Calculated properties

HfZr2TiO8 in I-42m, tetragonal by DFT (PBE) -> average volume per atom 11.2 Å^3/atom
ZrSiC2 in R3m, rhombohedral by DFT (r2SCAN) -> calculated minimum vertical band gap 1.305 eV
SbBNAs in R3m, rhombohedral by DFT-LDA -> average volume per atom 16.6 Å^3/atom
MgHgSe2 in P3m1, -2.25% uniaxial strain along [1-100], other dimensions held by vdW-DF-cx (remark: without LO-TO splitting) -> maximum zone-center phonon frequency (no LO-TO splitting) 286 cm⁻¹
InGaSe2, 2D form, +1% biaxial strain in its plane by HSE06@PBE -> electron affinity (EA) 3.92 eV
In5N2Sb3 in I-4m2, tetragonal, +0.8% biaxial strain in the (001) plane by PET-OMat-S (machine-learned potential) -> average volume per atom 27.1 Å^3/atom
NaI in Pm-3m by DFT (PBE) -> theoretical density 3.711 g cm⁻³, average nearest-neighbor distance ⟨dNN⟩ 3.519 Å, length of lattice vector a 4.063 Å, mean distance d_avg of the 8 nearest atoms from the I site 3.519 Å; vs lab value: NaI (NaCl type, Fm-3m): density 3.667 g/cm³ (293 K, X-ray)
Al2ZnSnO6 in P-6m2, hexagonal by rigid-ion Morse (force field) -> second-order elastic constant C11 -312.8 GPa, second-order elastic constant C12 855.7 GPa, second-order elastic constant C13 104.4 GPa, second-order elastic constant C33 286.5 GPa, second-order elastic constant C44 36.20 GPa
TaOsInZn in P4mm, tetragonal, at 8 GPa by DFT (PBEsol) -> average volume per atom 15.5 Å^3/atom
CuAu-I ordered InGaAs2, +1% uniaxial strain along [110] by PET-OMat-S (machine-learned potential) -> average volume per atom 26.8 Å^3/atom
Lu2GaAlO6 in P-6m2 by DFT-LDA -> average volume per atom 11.3 Å^3/atom
half-Heusler niobium iron antimonide by MS2 -> directional harmonic mean hole mass ⟨1/mh*⟩⁻¹ 0.926 m_e
SnSiO4 in F-43m, cubic by DFT (PBEsol) (remark: without LO-TO splitting) -> maximum zone-center phonon frequency (no LO-TO splitting) 1080 cm⁻¹
Y2GaInN4 in I-4m2, tetragonal by MS2 -> directional harmonic mean hole mass ⟨1/mh*⟩⁻¹ 0.853 m_e
CuBr2 (copper(II) bromide) in P2_1/c, monoclinic by DFT (PBE) -> average nearest-neighbor distance ⟨dNN⟩ 2.437 Å, b-axis lattice constant 5.965 Å, length of lattice vector c 6.637 Å, angle β between the conventional lattice vectors a and c 117.3 deg, mean distance d_avg of the 2 nearest atoms from the Br site 2.469 Å
NaFeO2 in C2/m, +1.5% biaxial strain in the (001) plane by DFT (PBE) -> net magnetic moment μ 0.00 μB/atom; vs lab value: unstrained NaFeO2 (R-3m): saturation moment per atom 1.25 μB (in a saturating field, pulsed-field magnetization to 25 T)
Cd2SnSe2Te in Imm2 by DFT (PBEsol) -> electronic DOS in a window of about ±0.2 eV centered on the Fermi energy 0.230 states/eV per atom
NbW2Mo3 in C2/m, monoclinic, +1.6% biaxial strain in the (010) plane by DFT (r2SCAN) -> electronic DOS in a window of about ±0.2 eV centered on the Fermi energy 0.438 states/eV per atom, strain energy Es 10.21 meV atom⁻¹, mean in-plane stress (negative in compression) 6.382 GPa
In2PSb in R3m, at 8 GPa by DFT (PBEsol) -> average volume per atom 26.4 Å^3/atom
NbZr2TiO8 in P-4m2, tetragonal by MACE-MPA-0 (machine-learned potential) -> average volume per atom 11.2 Å^3/atom
BaSrF4 in P4/nmm, tetragonal, +1% biaxial strain in the (001) plane by DFT (PBEsol) -> average volume per atom 17.8 Å^3/atom
C2Si3 in R-3m, rhombohedral by DFT (PBEsol) -> calculated energy band gap 0.00 eV
TiPt3Se8 in C2/m, -2.4% biaxial strain in the (100) plane by r²SCAN+D3(BJ) -> distance from Ti to its farthest first-shell neighbor 2.561 Å, strain perpendicular to the (100) plane 4.909 %
SiO2 (silica) in P6_222, hexagonal, -1% biaxial strain in the (0001) plane by GLLB-SC -> CBM effective mass 0.56 m_e; vs lab value: SiO2 (amorphous): electron mass 0.5 m_e (film, tunnelling effective mass, thermally grown thin oxide, Fowler-Nordheim tunnelling)